Calculated properties

WRe$_7$ (Pmmm)
functional: DFT (PBEsol)
a: 2.754 Å
length of lattice vector b: 5.509 Å
c: 7.791 Å
D$_{calc}$: 20.90 g/cm^3
average nearest-neighbor distance ⟨d$_{NN}$⟩: 2.730 Å
min. W–1NN distance: 2.754 Å

ZnHgSeTe (R3m)
functional: WC
remark: doubtful: it includes the strain energy of another functional's geometry
enthalpy of formation: -0.27 eV atom⁻¹

ordered Ta$_{0.5}$Nb$_{0.5}$N (P$\bar{6}$)
functional: DFT (r2SCAN)
DOS near E$_F$ (about ±0.4 eV): 0.104 states/eV per atom

Cu6AlPb (Pmm2)
functional: PW91
calculated band-gap energy: 0.00 eV

CdHgZn$_2$S$_4$ (P3m1), pressurized to 8 GPa
functional: GW (G₀W₀@PBE)
calculated smallest direct gap: 1.508 eV

RuNiGe$_4$ (R$\bar{3}$m)
functional: DFT (LDA)
remark: doubtful: it includes the strain energy of another functional's geometry
enthalpy of formation: -0.16 eV atom⁻¹

PtNiGa2 (P4/mmm)
functional: DFT (PBEsol)
enthalpy of formation: -0.46 eV atom⁻¹

SrLaGaO4 (I4mm)
functional: DFT (PBEsol)
ε$_s$: 31.9
experimental value: SrLaGaO4 (tetragonal): static permittivity = 22 (microwave frequencies)

PbHfO2S (P4/mmm), at 3 GPa
functional: DFT (PBEsol)
calculated band-gap energy: 1.34 eV

InGaO$_3$ (P6$_3$/mmc)
functional: GW (G₀W₀@PBE)
calculated band-gap energy: 2.48 eV
experimental value: InGaO3 (β-Ga2O3 type, C2/m): band gap = 3.3 eV (approximate)

In4Te3 (R-3m)
functional: DFT (r2SCAN)
DOS near E$_F$ (about ±0.2 eV): 0.453 states/eV per atom

In$_3$Au (Fm$\bar{3}$m)
functional: PET-OMat-S (machine-learned potential)
enthalpy of formation: -0.01 eV atom⁻¹

Rb$_2$SnGeBr$_6$ (P4/mmm)
functional: hybrid DFT (HSE06)
calculated band-gap energy: 0.34 eV

CdF$_2$ (P4$_2$/mnm)
functional: HSE06@PBE
calculated smallest direct gap: 4.818 eV
experimental value: CdF2 (Fm-3m): smallest direct gap = 8.7 eV

Mn2SSe (P-6m2), -2% uniaxial strain along [1-100]
functional: DFT (PBE)
remark: doubtful
DOS near E$_F$ (about ±0.2 eV): 0.223 states/eV per atom

CdZn$_2$S$_3$ (R3), biaxially strained by -1% in the (0001) plane
functional: DFT (PBE)
a: 6.789 Å
c: 19.63 Å
D$_{calc}$: 4.315 g/cm^3
average nearest-neighbor distance ⟨d$_{NN}$⟩: 2.382 Å
min. Zn–1NN distance: 2.328 Å
longest Zn–X distance (X = first-shell neighbor): 2.404 Å